HSE predicts that ScInAlN₃ (Imm2) has a calculated band gap of 3.06 eV. GGA-PBE predicts that GeSi₂N₄(010) (P2₁/m) (7.5 Å film) has a calculated band gap of 0.95 eV. GGA-PBEsol predicts that SrPbZrRuO₆ (I4̄) has a calculated band gap of 0.00 eV. GGA-PBEsol gives Ba₃In₂O₆ (I4/mmm) a calculated band gap of 0.94 eV. When it is measured, the band gap is 2.8 eV (tetragonal, powder). PBE+D3(BJ) predicts that CaHF (F4̄3m) has a calculated band gap of 4.66 eV. GGA-PBEsol predicts that AgPb(110) (Pm3̄m) (10.3 Å film) has a calculated band gap of 0.00 eV. SCAN gives Hg3BiSbS2Cl8 (Cm) a calculated band gap of 2.98 eV. DFT-LDA gives Hf₂TiN₃ (Immm) a calculated band gap of 0.00 eV. DFT-LDA predicts that the (100) surface of TaNbO5 (Pmn21) (9.5 Å film) has a calculated band gap of 2.04 eV. HSE predicts that CdV₂O₆(010) (C2/m) (3.6 Å film) has a calculated band gap of 4.14 eV. GGA-PBEsol gives CaB₂SnO₆ (R3̄) a calculated band gap of 3.92 eV. PBE0@PBE gives Ge₅Si(100) (Imm2) (6.1 Å film, hydrogen-capped) a calculated band gap of 2.66 eV. GGA-PBEsol gives ordered Zr₀.₂₅Ti₀.₇₅O₂ (I4̄2m) a calculated band gap of 2.52 eV. r²SCAN predicts that hexagonal close-packed La(0001) (6.0 Å film) has a calculated band gap of 0.00 eV. As measured, bulk La (phase not stated) has a band gap of 0 eV (a metal, no gap). PBE+D3(BJ) gives B1 InAs(001) (11.3 Å film) a calculated band gap of 0.00 eV. As measured, bulk InAs (zincblende, F-43m) has a band gap of 0.36 eV (300 K, direct). HSE06@PBE predicts that Na₃BiO₄ (I4̄2m) has a calculated band gap of 3.18 eV. In the lab, Na3BiO4 (monoclinic, P2/c) shows a band gap of 2.61 eV (powder). PBE+D3(BJ) gives ordered Ta₀.₅Nb₀.₅WS₄ (P1) a calculated band gap of 0.00 eV. DFT-LDA gives a nanosheet of ordered Hf₀.₅Zr₀.₅Se₂ (C2/m) (2 layers) a calculated band gap of 0.21 eV. GGA-PBEsol predicts that ordered Sn₀.₂₅Ge₀.₇₅(101̄0) (P3̄m1) (7.2 Å film, hydrogen-capped) has a calculated band gap of 0.58 eV. r²SCAN predicts that Sc₂O₃ (R3̄c) has a calculated band gap of 4.80 eV. In experiments on Sc2O3 (Ia-3), the band gap is 6.0 eV (approximate). HSE predicts that TiRuO₄ (Cmmm) has a calculated band gap of 0.00 eV. HSE06@PBE predicts that a nanosheet of ordered GaSe₀.₆₂₅S₀.₃₇₅ has a calculated band gap of 3.07 eV. RPBE predicts that cotunnite-type CaH₂(010) (3.5 Å film) has a calculated band gap of 3.48 eV. revTPSS predicts that ordered Hf₀.₅Zr₀.₅S₂ (C2/m) has a calculated band gap of 0.75 eV. HSE06@PBE predicts that ordered Sr₀.₅Ca₀.₅ZrNb₂O₈ (C2) has a calculated band gap of 5.15 eV. GGA-PBE predicts that SrCa (P4/mmm) has a calculated band gap of 0.00 eV. GGA-PBEsol predicts that alpha-Sn(001) (Fd3̄m) (13.1 Å film, hydrogen-capped) has a calculated band gap of 0.28 eV. In experiments on bulk Sn (Fd-3m), the band gap is 0 eV (at an unstated temperature). HSE06@PBE gives ordered BaHf₀.₅Zr₀.₅O₃ (P4/mmm) a calculated band gap of 5.13 eV. DFT-LDA gives a nanosheet of BiSbTe₃ (P2/m) (2 layers) a calculated band gap of 0.41 eV. HSE06+D3(BJ) gives ordered MgSe₀.₇₅Te₀.₂₅(010) (Cm) (8.6 Å film) a calculated band gap of 3.55 eV. WC predicts that L10 AuCu has a calculated band gap of 0.00 eV. DFT-LDA predicts that ordered In₀.₅Ga₀.₅Se (P3m1) (remark: doubtful: the gap is so narrow that the bands may be crossed or inverted) has a calculated band gap of 0.12 eV.